{"compound": "Ca2SbI", "space_group": "R-3m", "method": "HSE06", "calculated Eg [eV]": 1.7}
{"compound": "ZrAg2Al5", "space_group": "P4mm", "method": "r2SCAN", "volumetric mass density [g/cm^3]": 5.46, "ΔE vs. competing phases [meV/atom]": 38, "crystal binding energy relative to isolated atoms [eV/atom]": 3.92, "DOS at EF [per eV per atom]": 0.38}
{"compound": "BiInTe2", "space_group": "Fd-3m", "method": "r2SCAN", "calculated Eg [eV]": 0.0}
{"compound": "Zr2Ga", "space_group": "P63/mmc", "system": "(10-10) surface", "method": "r2SCAN", "workfunction [eV]": 3.5}
{"compound": "CsBa2Ta3O10", "space_group": "P4/mmm", "method": "r2SCAN+rVV10", "net spin moment [μB per atom]": 0.0}
{"compound": "HoNi5Si3", "space_group": "Pnma", "method": "r2SCAN", "B0 [GPa]": 181}
{"compound": "TlCoFe2Te3", "space_group": "P21/m", "method": "r2SCAN", "E_form [eV/atom]": -0.1}
{"compound": "Ba2Sn2AsP3", "space_group": "Fmm2", "method": "r2SCANh", "calculated Eg [eV]": 0.7}
{"compound": "ZnBe2N2", "space_group": "P-3m1", "method": "r2SCAN", "shear modulus of elasticity [GPa]": 91, "Young's modulus (Y) [GPa]": 238}
{"compound": "Ti16Ru15Sb", "space_group": "R3m", "method": "r2SCAN", "B0 [GPa]": 219}
{"compound": "Li3In3Ga2Nb4O8", "space_group": "P-3", "method": "r2SCAN", "volumetric mass density [g/cm^3]": 6.32, "ΔE vs. competing phases [meV/atom]": 31, "crystal binding energy relative to isolated atoms [eV/atom]": 5.26, "DOS at EF [per eV per atom]": 0.08}
{"compound": "Sr7Cu6Ti6O17S6", "space_group": "Immm", "method": "r2SCAN+U", "volumetric mass density [g/cm^3]": 5.01, "ΔE vs. competing phases [meV/atom]": 34, "DOS at EF [per eV per atom]": 0.30}
{"compound": "LaCo3Al3", "space_group": "P4/nmm", "method": "r2SCAN", "average volume per atom [Å³/atom]": 15}
{"compound": "K2MgCl4", "space_group": "Fd-3m", "method": "r2SCAN+rVV10", "calculated Eg [eV]": 5.6}
{"compound": "CaGa2Se4", "space_group": "C2/m", "method": "HSE06", "calculated direct band gap [eV]": 2.14}
{"compound": "Pd5B", "space_group": "P21/c", "system": "(010)-oriented surface", "method": "RPA, on RPBE's structures", "RPA adsorption energy of H [eV]": -0.40, "ΔE_ads of CO at the RPA level [eV]": -1.17, "RPA relative adsorption energy Ead(H) − Ead(CO) [eV]": 0.77}
{"compound": "BaMgO2", "space_group": "P3121", "system": "element: O, temperature: 1200, vacancies: 2", "method": "PET-MAD corrected by r2SCAN+U, by classical dynamics", "remark": "an upper limit", "log₁₀ Dtr of O (or upper bound) at 1200 K for a vacancy fraction of 2% on its sublattice (classical MD, DFT-corrected potential) [cm²/s]": -8.27, "log O-ion conductivity (or upper bound) at 1200 K with 2% O vacancies [log₁₀ of S/cm]": -2.90}
{"compound": "WMoTe4", "space_group": "Pmmn", "method": "r2SCAN+rVV10", "vacuum level difference across the freestanding monolayer [eV]": 0.00}
{"compound": "KCdAlP2", "space_group": "P2/m", "system": "(201)-oriented surface", "method": "r2SCAN", "surface energy per unit area [J/m²]": 0.5}
{"compound": "TaVC2", "space_group": "R-3m", "method": "PBEsol", "average volume per atom [Å³/atom]": 10}
{"compound": "Ba8W3Re2O24", "space_group": "R-3m", "method": "r2SCAN", "average volume per atom [Å³/atom]": 15, "lab value": "volume = 14.64 Å³/atom (diffraction)"}
{"compound": "ZnGa2SiP4", "space_group": "I-42m", "method": "HSE06", "E_form [eV/atom]": -0.5}
{"compound": "Zr15N16", "space_group": "Im-3m", "method": "r2SCAN", "volumetric mass density [g/cm^3]": 6.92, "ΔE vs. competing phases [meV/atom]": 17, "crystal binding energy relative to isolated atoms [eV/atom]": 7.12, "DOS at EF [per eV per atom]": 0.34}
{"compound": "Li7MgBi", "space_group": "P3m1", "method": "r2SCAN+rVV10", "B0 [GPa]": 22}
{"compound": "HfAuGa", "space_group": "P63mc", "method": "r2SCAN", "average volume per atom [Å³/atom]": 18}
{"compound": "V2W3O14", "space_group": "Pmmn", "method": "r2SCAN+D4", "net spin moment [μB per atom]": 0.0}
{"compound": "Ba3Ge4S", "space_group": "I4/mcm", "method": "r2SCAN", "volumetric mass density [g/cm^3]": 5.02, "ΔE vs. competing phases [meV/atom]": -30, "crystal binding energy relative to isolated atoms [eV/atom]": 4.18}
{"compound": "GeTa4Te4", "space_group": "Ibam", "method": "r2SCAN+rVV10", "net spin moment [μB per atom]": 0.0}
{"compound": "Ni9Si16", "space_group": "Fm-3m", "method": "r2SCAN", "net spin moment [μB per atom]": 0.0}
{"compound": "GeSi7", "space_group": "R-3m", "method": "HSE06", "net spin moment [μB per atom]": 0.0}
{"compound": "Cd4AuAl(BF4)4F12", "space_group": "P-1", "method": "HSE06", "calculated direct band gap [eV]": 3.35, "calculated band gap including spin-orbit coupling [eV]": 3.39}
{"compound": "NaLa2Sb2Se2I", "space_group": "P4/nmm", "method": "r2SCAN+rVV10", "net spin moment [μB per atom]": 0.0}